compound, space group, method, E_f [eV/atom], experiment
LuBrF2, Pmmn, HSE06+D3, -3.4, -
N5S5Cl, C2/c, r²SCAN+D4, 0.5, -
KFeF₄, Cmc2₁, PBE, -2.5, -
RbDyO₂, R3̄m, PBE, -2.7, -
RbBa2Nb3O10, Amm2, r2SCAN, -3.0, -
VO2, C2/m, PBE, -2.4, "VO2 (monoclinic, P21/c): formation enthalpy -718 kJ/mol (298 K)"
Ni₃Pb₂S₂, I2₁3, PBE, -0.3, -
Ni(OH)₃, R3, r²SCAN+U+rVV10, -1.0, "Ni(OH)3 (phase not stated): formation enthalpy -669 kJ/mol, or -0.991 eV/atom (298 K)"
RbAg₂LuF₆, R3, PBE0, -2.7, -
cubic perovskite CsMgCl₃, -, r²SCAN+rVV10, -2.3, -
PbZrF6, Fm-3m, PBE, -3.3, -
SrFeH8, Ccce, r2SCAN, -0.2, -
LiYbAs, Pnma, r²SCAN+rVV10, -1.2, -
Ba₂CoNbO₆, P4/mbm, r²SCAN+U, -2.8, -
Au₄Ti₅N₄, P3̄m1, r2SCAN, -1.3, -
Sr₅SnBr₆, C2/m, r²SCAN+rVV10, -1.9, -
CrV₂O₄, I4₁/amd, r²SCAN+U, -2.3, -
cubic LaCoO3, Pm-3m, r2SCAN, -2.5, "LaCoO3 (R-3c): formation enthalpy -1232 kJ/mol (powder, 298.15 K, acid solution calorimetry)"
Cs₄Te, Pm3̄m, PBE, -0.5, -
rutile MnF2, P42/mnm, r²SCAN+rVV10, -2.9, formation enthalpy -190 kcal/mol (298 K)
NbI2Cl, P-1, r²SCAN+D4, -0.9, -
CsCuZn₂Se₃, Ama2, PBEsol, -0.7, -
K₆BiSb, Fm3̄m, r2SCAN, -0.4, -
Np3Pd2As2Te, R-3m, PBE, -0.6, -